DFT results

β-tridymite SiO2 [P63/mmc], +1.6% uniaxial strain along [0001], other dimensions held
functional: Vashishta (force field)
lowest q = 0 optical phonon frequency ν_opt (minus sign if imaginary): -145.8 cm⁻¹

Pb2CGe [P-4m2, #115]
functional: PBEsol
near-Fermi-level density of states (DOS, window half-width ≈ 0.2 eV): 0.230 states/eV per atom

WMoS3Se [P3m1, #156], -4.5% (0001) biaxial strain, out-of-plane dimension fixed
functional: GFN1-xTB (tight binding)
remark: doubtful: it relaxed to a cell whose proportions differ from the given one's by over 8%
strain energy Es: 50.62 meV per atom
half-trace of the in-plane stress tensor (compression negative): -11.18 GPa

RbOH [Cmcm], -1% biaxial strain in the (001) plane
functional: PBE
length of lattice vector a: 4.177 Å
lattice parameter b: 12.33 Å
cell length c: 4.239 Å
mass per unit volume: 3.117 g/cm^3
mean NN distance: 1.573 Å
shortest Rb nearest-neighbour distance: 2.770 Å
measured: unstrained RbOH (B33, Cmcm): density = 3.203 g/cm³

W3Ge2Si4 [Cm, #8], +1.5% biaxial strain parallel to (100)
functional: LAK
calculated bandgap: 0.00 eV

Zn3As2 [Ia-3], +2% biaxial strain in the (001) plane
functional: PBE
average volume per atom: 21.6 Å³/atom
measured: unstrained Zn3As2 (Pn-3m): volume = 19.61 Å³/atom (diffraction)

Sc2InGaAl2N6 [C2], at 16 GPa
functional: PBEsol
longest Ga bond length in the first coordination shell: 2.227 Å
ΔV/V0: -6.267 %

α-MnSe [Fm-3m]
functional: PBE+U
remark: not the ground state
net magnetic moment μ: 2.50 Bohr magnetons per atom